[DFT-HSE06] 4H-ZnS, I_S (site 2 of 2), 1 in every 16 substituted (remark: doubtful: the cell, or its vacuum, may be too small for this result): theoretical maximum gap around the Fermi energy = 2.345 eV; vs measured: undoped ZnS (4H, P63mc): band gap 3.85 eV
[DFT-HSE06] In5PAs2Sb2 (Imm2), Al substituting for In (next to 2 P and 2 Sb), 10% Al: theoretical maximum gap around the Fermi energy = 0.481 eV, theoretical energy separation between the highest filled and lowest empty states = 0.481 eV
[DD-r²SCANH+SOC] wolframite-type ScNbO4, Cu_Nb, 1 in every 4 substituted: theoretical maximum gap around the Fermi energy = 3.240 eV, theoretical energy separation between the highest filled and lowest empty states = 2.027 eV; vs measured: ScNbO4 (P2/c): optical gap 4.8 eV (from a fit with excitons, not a Tauc plot, at room temperature, by diffuse reflectance, on a powder)
[DFT-HSE06] K2Li2RhO4 (C2/m), Se substituting for O (3-fold site), 1 in 16: theoretical maximum gap around the Fermi energy = 0.890 eV, theoretical energy separation between the highest filled and lowest empty states = 0.485 eV, net spin magnetisation per cell = 4 μB, maximum atom-resolved spin moment = 0.717 μB
[DFT-r2SCAN] Ga4AsSb3 (P-4m2), Cu_i (q = 0), supercell of 32 atoms: theoretical maximum gap around the Fermi energy = 0.212 eV, theoretical energy separation between the highest filled and lowest empty states = 0.000 eV; vs measured: undoped GaAs0.25Sb0.75 (alloy, F-43m): band gap 0.68 eV (polycrystal, 300 K, optical)
[HSEsol] GeSi3C3Sn (C2): theoretical maximum gap around the Fermi energy = 0.838 eV, theoretical energy separation between the highest filled and lowest empty states = 0.838 eV
[DFT-r2SCAN] Fr2PtH4 (I4/mmm), Vac_Fr (q = 0), supercell of 28 atoms: theoretical maximum gap around the Fermi energy = 2.690 eV, theoretical energy separation between the highest filled and lowest empty states = 0.000 eV
[PBEsol+D3(BJ)] Al6P3As2Sb (Pm): theoretical maximum gap around the Fermi energy = 0.498 eV, theoretical energy separation between the highest filled and lowest empty states = 0.498 eV
[HSE06+D3(BJ)] ZrPtSe4 (C2/m), P_Se (next to 3 Pt), 1 in every 24 substituted: theoretical maximum gap around the Fermi energy = 0.918 eV, theoretical energy separation between the highest filled and lowest empty states = 0.000 eV
[SOGGA11-X] CuPtF6 (P-1) (remark: doubtful): theoretical maximum gap around the Fermi energy = 6.766 eV
[GW (G0W0 from r²SCAN)] PtS4F (P-1), Br_F, 1 in every 4 substituted: theoretical maximum gap around the Fermi energy = 2.699 eV, theoretical energy separation between the highest filled and lowest empty states = 2.699 eV
[DFT-r2SCAN] Li2MgTiO4 (I-4m2): theoretical maximum gap around the Fermi energy = 2.306 eV, theoretical energy separation between the highest filled and lowest empty states = 2.306 eV
[HSEsol] Ga4NAs2Sb (I-4), P substituting for N, 1 in 4: theoretical maximum gap around the Fermi energy = 0.298 eV, theoretical energy separation between the highest filled and lowest empty states = 0.298 eV
[DFT-PBEsol] HfGeSiN4 (Cm): theoretical maximum gap around the Fermi energy = 1.860 eV, theoretical energy separation between the highest filled and lowest empty states = 1.860 eV
[DFT-HSE06] TiSn4Se10, Vac_Se (q = 0) (site 5 of 5) in a sheet, supercell of 30 atoms: theoretical maximum gap around the Fermi energy = 0.283 eV, theoretical energy separation between the highest filled and lowest empty states = 0.000 eV
[DFT-r2SCAN] BiO2 (C2/c), P_Bi (6-fold site), 1 in every 12 substituted: theoretical maximum gap around the Fermi energy = 1.202 eV, theoretical energy separation between the highest filled and lowest empty states = 1.202 eV; vs measured: undoped BiO2 (C2/c): optical gap 2.0 eV (at an unstated temperature)
[DFT-HSE06] CdZn6O7 (C2): theoretical maximum gap around the Fermi energy = 2.080 eV, theoretical energy separation between the highest filled and lowest empty states = 2.080 eV
[HISS] YCuSe2 (P2_1/c), La_Y, 1 in every 8 substituted: theoretical maximum gap around the Fermi energy = 2.265 eV, theoretical energy separation between the highest filled and lowest empty states = 2.265 eV
[HSE12s] monoclinic HfO2, Mg_Hf, with 12.5% magnesium: theoretical maximum gap around the Fermi energy = 3.278 eV, theoretical energy separation between the highest filled and lowest empty states = 2.427 eV, net spin magnetisation per cell = 2 μB, maximum atom-resolved spin moment = 0.856 μB; vs measured: undoped HfO2 (monoclinic, P21/c): band gap 5.8 eV
[DFT-HSE06] Ba3Ca3As2P4 (P-62m), O_i (q = 0), supercell of 36 atoms: theoretical maximum gap around the Fermi energy = 0.710 eV, theoretical energy separation between the highest filled and lowest empty states = 0.710 eV
[DFT-PBEsol] Tl2CuAsO4 (P21), Si substituting for As, 1 in 4 (remark: doubtful): theoretical maximum gap around the Fermi energy = 1.495 eV
[DFT-HSE06] stannite Cu2ZnGeS4, Bi_Zn, 1 in every 4 substituted: theoretical maximum gap around the Fermi energy = 1.069 eV, theoretical energy separation between the highest filled and lowest empty states = 0.000 eV; vs measured: undoped Cu2ZnGeS4 (stannite, I-42m): band gap 2.25 eV (300 K, direct)
[GW (G0W0 from r²SCAN)] Mg5S4Se (I4/mmm): theoretical maximum gap around the Fermi energy = 4.105 eV, theoretical energy separation between the highest filled and lowest empty states = 4.105 eV
[DFT-HSE06] Hg3Zn5S4Te4 (Pm): theoretical maximum gap around the Fermi energy = 0.330 eV, theoretical energy separation between the highest filled and lowest empty states = 0.330 eV